First-principles data

6H-SiC (P63mc), started as P63mc (form 1) by DFT-LDA => computed smallest direct gap 3.086 eV; vs experiment: SiC (3C, F-43m): smallest direct gap 6.0 eV (298 K)
SnSi7 (Pm) by DFT (PBE) => shortest distance from Sn to its first shell of neighbours 2.545 Å, longest distance from Sn to its first shell of neighbours 2.594 Å
SeCl4 (P2_12_12_1, orthorhombic) by PET-OMAD-S+D3(BJ) (machine-learned potential) => volume 24.1 Å³/atom; vs experiment: SeCl4 (C2/c): volume 27.18 Å³/atom (diffraction)
CaSO4 (F-43m, cubic) by DFT (PBEsol) => lowest optical phonon at the zone centre (negative if imaginary) -32.08 cm⁻¹
NiMn2Se4 (Fd-3m, cubic) by DFT (PBE) (remark: doubtful) => volume 19.4 Å³/atom
CoAl (R-3m), -0.5% biaxial strain in the (0001) plane by DFT (PBE) => volume 12.9 Å³/atom
WSnS4 (P3m1) by rVV10 => energy of formation -0.46 eV/atom
Be2AlN2Cl (P-6m2, hexagonal) by DFT (PBE) => energy of formation -0.80 eV/atom
tetragonal PbTiO3 by GW (G₀W₀@LDA) => computed band gap 3.51 eV
Fe2Co5Pd3 (P3m1, trigonal) by WC (remark: doubtful: it includes the strain energy of another functional's geometry) => energy of formation 0.11 eV/atom
B11 TiCu by revTPSS (remark: doubtful: it includes the strain energy of another functional's geometry) => energy of formation -0.13 eV/atom; vs experiment: formation enthalpy -19.2 kJ/mol (powder, high-temperature calorimetry)
HfZrO4 (Pc) by MACE-MPA-0 (machine-learned potential) => volume 11.5 Å³/atom
Nb2CSi (Pmmn, orthorhombic), at a pressure of 4 GPa by r2SCAN meta-GGA => lattice constant a 3.105 Å, lattice constant b 4.774 Å, lattice constant c 7.528 Å, density 6.724 g/cm³, mean distance to the nearest neighbour 2.237 Å, shortest distance from C to its first shell of neighbours 2.112 Å
rhombohedral NdOF, ε_biax = -3% in the (0001) plane by DFT (PBEsol) => lattice constant a 3.793 Å, lattice constant c 20.09 Å, density 7.134 g/cm³, mean distance to the nearest neighbour 2.342 Å, shortest distance from O to its first shell of neighbours 2.287 Å, longest distance from O to its first shell of neighbours 2.360 Å; vs experiment: unstrained NdOF (phase not stated): density 6.69 g/cm³; unstrained NdOF (β, rhombohedral, R-3m): a = 3.953, c = 19.702 Å
Ni11Ge2Te4 (P4mm, tetragonal), ε_biax = +1% in the (001) plane by rVV10 => strain normal to the (001) plane -1.317 %
delta-CsPbI3 (Pnma, orthorhombic) by DFT (PBE) => computed smallest direct gap 2.500 eV
MgO (P6_3mc, hexagonal) by DFT (PBE) => volume 12.2 Å³/atom; vs experiment: MgO (Fm-3m): volume 9.35 Å³/atom (300 K, diffraction)
B2 RuAl (Pm-3m) by DFT (PBEsol) => bulk modulus 219 GPa; vs experiment: bulk modulus 208 GPa
Ga2NP (R3m, rhombohedral) by DFT-LDA => lowest optical phonon at the zone centre (negative if imaginary) 96.41 cm⁻¹
Pd2GeSi (Pmc21) by DFT (PBEsol) => longest distance from Pd to its first shell of neighbours 2.921 Å
HfZrTi2O8 (Imm2, orthorhombic) by LAK => computed band gap 2.85 eV
PbSiGe2 (P-4m2, tetragonal), lattice fixed to that of SnSiGe2 by DFT (PBEsol) (remark: doubtful) => density of states within about 0.2 eV of the Fermi level 0.079 states/eV per atom
BeCo (Pm-3m) by r2SCAN meta-GGA => density of states within about 0.2 eV of the Fermi level 0.867 states/eV per atom, mean Fermi velocity 3.478 10⁵ m/s, spin polarisation near the Fermi level -77.87 %, largest spin moment on one atom 0.794 μB
Hf3ZrO8 (P1, triclinic), ε_biax = +1.5% in the (001) plane by DFT (PBE) => hole mass (harmonic mean over directions) 1.792 m_e, energy relative to the unstrained cell 6.664 meV/atom, mean in-plane stress, positive in tension 6.511 GPa
BaSrCr2O6 (Fm-3m, cubic), ε_biax = +2% in the (001) plane by DFT (PBE) (remark: doubtful: differences from other cells or methods may come from unequal k-meshes, smearings or other settings) => largest spin moment on one atom 1.415 μB
WS3 (P-42_1m, tetragonal) by DFT (PBE) => computed band gap 1.04 eV
KAlMo2O8 (P-3m1, trigonal), at a pressure of 1.5 GPa by optB88-vdW => volume 15.2 Å³/atom
Al4SbPAs2 (Pm), -1% biaxial strain in the (001) plane by DFT (PBEsol) => longest distance from Sb to its first shell of neighbours 2.610 Å, strain normal to the (001) plane 0.561 %
CaHfPd4P4 (C2/m, monoclinic) by PW91+SOC => density of states within about 0.2 eV of the Fermi level 0.296 states/eV per atom
InGa2Al3Sb6 (P31m, trigonal), -3.6% strain applied along the [0001] axis by DFT (PBE) => volume 30.2 Å³/atom
CdIn2Se4 (I-4m2, tetragonal) by PBE+D3(BJ) => density of states at the Fermi level 0.364 states/eV per atom, energy relative to the I-42m structure 176.0 meV/atom
rhombohedral MoS2, +2.25% (0001) biaxial strain, out-of-plane dimension fixed by GW (G₀W₀@PBE) => computed band gap 1.08 eV